Calculated properties

At the hybrid DFT (HSE06) level, cotunnite-type CaH2 (Pnma) shows a theoretical E_gap of 4.06 eV.
Experiment gives PtHg (P4/mmm) a volume of 16.88 Å³/atom (diffraction). At the DFT (r2SCAN) level, PtHg (P4/mmm) shows a mean atomic volume of 17.6 Å³/atom.
According to DFT (r2SCAN), FeMo(SO4)3 (R-3) has a ρ_calc of 3.21 g/cm³, an E_compound − E_competing phases of 17 meV/atom and an E_coh of 4.65 eV atom⁻¹.
At the r²SCAN+U level, CdMnO₆V₂ (Amm2, #38) shows a ρ_calc of 3.91 g/cm³.
At the r²SCAN+rVV10 level, CuRb₂S₄V (F222, #22) shows a G of 10 GPa and a Young modulus of 26 GPa.
Experiment gives HgSe (F-43m) a band gap of 0.0 eV (zero-gap material). At the hybrid DFT (HSE06) level, zinc-blende HgSe (F-43m) shows a theoretical E_gap of 0.00 eV.
At the r²SCAN0 level, Al₂Ba₃Br₂O₅ (I4/mmm, #139) shows a theoretical E_g (direct) of 5.94 eV and a ρ_calc of 5.47 g/cm³.
According to hybrid DFT (HSE06), Li₂Mg₅Ni₃O₁₀ (P1̄, #2) has a magnetic moment per atom of 0.00 Bohr magnetons per atom.
According to r²SCAN+rVV10, W2O3Cl4 (C2/m) has a G of 22 GPa and a Young modulus of 56 GPa.
According to r²SCAN+rVV10, CuGaI₄ (I4̄, #82) has a heat of formation of -0.45 eV atom⁻¹.
As measured, MgMoO4 (C2/m) has a formation enthalpy of -1400 kJ/mol (298 K, Kubaschewski's thermochemical tables). According to r²SCAN+rVV10, beta-magnesium molybdate (C2/m, #12) has a heat of formation of -2.51 eV atom⁻¹.
According to DFT (r2SCAN), MgNi₅P₃ (Cmcm, #63) has a mean atomic volume of 12.7 Å³/atom.